| Compound | Symmetry | Case | Method | Remark | Result | experimental value |
|---|---|---|---|---|---|---|
| Ga3AsSb2(100) | No. 119 | 6.3 Å film | GGA-PBEsol | - | theoretical bandgap energy 0.00 eV | - |
| ordered Mg0.25Cd0.5Zn0.25S | No. 6 | neutral interstitial S, under -1.2% of biaxial strain in the (001) plane ({10-10} on the underlying hexagonal axes), 32-atom cell, from the pure elements | GGA-PBEsol | - | formation energy E_f 0.88 eV | - |
| RuNiSi2(100) | No. 31 | 7.5 Å film | PET-OMat-S (machine-learned potential) | - | surface formation energy 1.81 J m-2 | - |
| Ge4Si3 | Cm | neutral Si vacancy (site 5 of 6), 42-atom cell, Ge-rich | GGA-PBEsol | - | formation energy E_f 2.49 eV | - |
| LiNbO3-type LiTaO3(11-20) | - | 10.3 Å film | HSE06@PBE | - | electron affinity 2.70 eV | - |
| HfZr2Ti2N5 | I4/mmm | (110) surface, 4.5 Å film | PET-MAD-S 1.6 (machine-learned potential) | - | surface formation energy 1.52 J m-2 | - |
| ordered Ga0.2Al0.8As0.8P0.2 | No. 82 | - | SevenNet-l3i5+D3(BJ) (machine-learned potential) | - | C44 43.25 GPa; ω_max(Γ) of the simulation cell 419.1 1/cm; E_mix (ref. GaAl4As5 and GaAl4P5, both I-4) -4.724 meV/atom; ν_VRH 0.322; Vickers hardness predicted by an empirical model 4.714 GPa; polycrystalline longitudinal elastic wave velocity vl 5.593 km/s | - |
| AsSbSTe2(010) | No. 12 | 8.1 Å film | GGA-PBE | - | surface formation energy 0.11 J m-2 | - |
| SnPtS2Se2 | No. 10 | ultrathin sheet, 1 layer | HSE06@PBE | - | E_vac − E_VBM 6.56 eV | - |
| ordered Cd0.5Zn0.5S0.5Se0.5(11-20) | No. 156 | 4.0 Å film | HSE06@PBE | - | theoretical direct gap Eg,dir 3.537 eV | Cd0.5Zn0.5S0.5Se0.5 (wurtzite, P63mc): band gap 2.45 eV (film, 300 K, optical transmission) |
| ordered Ge0.5Si0.5O2(001) | No. 14 | 4.7 Å film | r²SCAN | - | electron affinity 3.77 eV | - |
| Cd2SeTe | P3m1 | (11-20) surface, 8.8 Å film | LDA | - | mean nearest-neighbour distance 2.611 Å; distance between the top and bottom atomic planes of the slab 7.392 Å; closest atom–atom distance 2.542 Å | - |
| Hf2InC MAX phase | - | neutral interstitial C, 32-atom cell, from the pure elements | MACE-MPA-0 (machine-learned potential) | - | formation energy E_f 1.75 eV | - |
| TiSnS3Se | P3m1 | neutral S vacancy (site 2 of 3), 24-atom cell | LDA | doubtful: the moment doesn't fit the electron count, so bands are partly filled on this k-mesh | cell spin magnetic moment 1 μ_B; highest spin magnetic moment among all atomic sites 0.349 μ_B | - |
| B2 W0.5Mo0.5(110) | - | 4.5 Å film | GGA-PBE | - | surface formation energy 2.88 J m-2 | - |
| Sn2GeSeTe2 | No. 156 | neutral O interstitial defect, 24-atom cell, from the pure elements | r2SCAN+rVV10 | doubtful: it includes the strain energy of another functional's geometry | formation energy E_f -0.95 eV | - |